compound	symmetry	system	method	remark	result	experiment
XA-type CoFe2Si	-	-	r2SCAN	-	volumetric mass density 7.657 g/cc; average nearest-neighbor distance 2.410 angstrom; unit-cell parameter a 5.565 angstrom; average distance from the Si site to its 8 nearest neighbors 2.410 angstrom	a = 5.64 Å (polycrystal, 295 K, powder X-ray diffraction)
AlCu2Y3	P4/mmm	-	r2SCAN	-	volumetric mass density 5.362 g/cc; average nearest-neighbor distance 3.013 angstrom; unit-cell parameter a 3.487 angstrom; c-axis lattice parameter 10.72 angstrom; average distance from the Cu site to its 8 nearest neighbors 3.009 angstrom	-
beryllium telluride	P42/mnm	-	r2SCAN	-	volumetric mass density 4.774 g/cc; average nearest-neighbor distance 2.428 angstrom; unit-cell parameter a 6.883 angstrom; c-axis lattice parameter 4.012 angstrom; average distance from the Te site to its 4 nearest neighbors 2.453 angstrom	BeTe (F-43m): density 5.09 g/cm³
MoWO6	P-1	-	PBEsol	-	volumetric mass density 5.793 g/cc; average nearest-neighbor distance 1.777 angstrom; unit-cell parameter a 5.231 angstrom; unit-cell parameter b 5.298 angstrom; c-axis lattice parameter 7.774 angstrom; average distance from W to its 6 nearest neighbors 1.932 angstrom	-
NaCl-type mercury oxide	-	-	r²SCAN+D3(BJ)	doubtful: two programs disagree under rev-vdW-DF2	volumetric mass density 12.55 g/cc	HgO (montroydite, orthorhombic, Pnma): density 11.1 g/cm³ (277 K)
Au3PS4	Pmn21	-	HSE06	-	volumetric mass density 6.045 g/cc; average nearest-neighbor distance 2.152 angstrom; unit-cell parameter a 8.476 angstrom; unit-cell parameter b 7.684 angstrom; c-axis lattice parameter 6.328 angstrom; average distance from the Au site to its 4 nearest neighbors 2.709 angstrom	-
Au2CaMgSi	I-4m2	-	r2SCAN	-	volumetric mass density 7.887 g/cc; average nearest-neighbor distance 2.735 angstrom; unit-cell parameter a 4.210 angstrom; c-axis lattice parameter 11.56 angstrom; average distance from the Si site to its 8 nearest neighbors 2.788 angstrom	-
BeCd3S4	P-43m	+0.5% (001) biaxial strain	r2SCAN	-	volumetric mass density 4.435 g/cc; average nearest-neighbor distance 2.301 angstrom; smallest first-neighbour distance of cadmium 2.539 angstrom; distance from Cd to its farthest first-shell neighbor 2.542 angstrom; relative change in the (001) interplanar spacing -0.659 %	-
Al2CuRh	P4/mmm	-	PBEsol	-	volumetric mass density 7.012 g/cc; average nearest-neighbor distance 2.568 angstrom; unit-cell parameter a 2.963 angstrom; c-axis lattice parameter 5.946 angstrom; average distance from the Rh site to its 12 nearest neighbors 2.701 angstrom	-
Mg2AuRh	Fm-3m	-	r2SCAN	-	volumetric mass density 9.153 g/cc; average nearest-neighbor distance 2.738 angstrom; unit-cell parameter a 6.324 angstrom; average distance from the Rh site to its 8 nearest neighbors 2.738 angstrom	-
AgCa8Zn3	P422	-	r2SCAN	-	volumetric mass density 2.788 g/cc; average nearest-neighbor distance 3.213 angstrom; average distance from Ag to its 10 nearest neighbors 3.244 angstrom; average distance from Zn to its 10 nearest neighbors 3.242 angstrom	-
NbPt2Zn	P4/mmm	-	r2SCAN	-	volumetric mass density 15.02 g/cc; average nearest-neighbor distance 2.717 angstrom; unit-cell parameter a 2.842 angstrom; c-axis lattice parameter 7.505 angstrom; average distance from the Zn site to its 12 nearest neighbors 2.737 angstrom	-